1. KLiLaTaO5 (P4/nmm): r²SCAN volume 14.3 Å³ per atom
2. LiAg2SbS4 (Pmn2_1): r²SCAN volume 23.5 Å³ per atom
3. CuIn2PS2 (I-4m2): r²SCAN volume 22.7 Å³ per atom
4. magnesite (magnesium carbonate) (R-3c): r2SCAN+rVV10 volume 9.2 Å³ per atom; vs experiment: volume 9.31 Å³/atom (297 K, diffraction)